First-principles data

We ran r2SCAN on Mg5Rh4Zn (P4/mmm) and found that its resistivity times mean free path along worst axis is 14.9 ×10⁻¹⁶ Ω m².

When Ti2Ni2RhIrGa2 (P-4m2) is calculated with r2SCAN, the energy above hull is 39 meV/atom, the cohesive energy is 5.31 eV/atom, the density is 9.97 g/cm³ and the formation energy with spin-orbit coupling is -0.696 eV/atom.

When europium iron arsenide (#139) is calculated with r2SCAN, the band centre from the Fermi level (filled shells, As 4s) is -11.70 eV, the electrons per atom (filled shells, As 4p) is 3.9 and the band centre from the Fermi level (filled shells, As 4p) is -3.70 eV.

We ran r2SCAN on TaSbO4 (Pna21) and found that its volume is 13.6 Å³ per atom. Experimentally, TaSbO4 (Pnna) has a volume of 13.37 Å³/atom (diffraction).

We ran r2SCAN on Sc6MoSb2 (P-62m) and found that its resistivity times mean free path along worst axis is 122 ×10⁻¹⁶ Ω m².

We ran r2SCAN on Li4RhH5 (#139) and found that its states at the Fermi level per eV per atom of its element (Rh 4d) is 0.51 and its states at the Fermi level per eV per atom of its element (H 1s) is 0.067.

When C28H28N2NiO2S4 (#2) is calculated with r2SCAN+rVV10, the electrons per atom (filled shells, C 2p) is 2.7, the band centre from the valence band top (filled shells, C 2p) is -5.87 eV, the electrons per atom (filled shells, O 2p) is 4.1, the band centre from the valence band top (filled shells, O 2p) is -6.21 eV, the electrons per atom (filled shells, S 3p) is 4.3 and the band centre from the valence band top (filled shells, S 3p) is -2.77 eV.

We ran HSE06 on KBaUCl6 (#163) and found that its calculated band gap is 3.22 eV.

We ran r2SCAN on TlBi(SeO4)2 (#148) and found that its electrons per atom (filled shells, Bi 6p) is 1.1, its band centre from the valence band top (filled shells, Bi 6p) is -4.60 eV, its electrons per atom (filled shells, Se 4p) is 1.4, its band centre from the valence band top (filled shells, Se 4p) is -5.67 eV, its electrons per atom (filled shells, O 2p) is 4.9 and its band centre from the valence band top (filled shells, O 2p) is -2.65 eV.

When CoNi2InB (#123) is calculated with r2SCAN, the reflectance (450 nm) is 44 %, the reflectance (550 nm) is 45 %, the reflectance (633 nm) is 51 % and the reflectance (650 nm) is 52 %.

We ran r2SCAN on Ca2Ni4As3P (#115) and found that its bulk modulus is 112 GPa.

We ran r2SCAN on BaAu11In (#12) and found that its states at the Fermi level per eV per atom of its element (Ba 5d) is 0.34, its states at the Fermi level per eV per atom of its element (Au 5d) is 0.078, its states at the Fermi level per eV per atom of its element (In 5s) is 0.077 and its states at the Fermi level per eV per atom of its element (In 5p) is 0.49.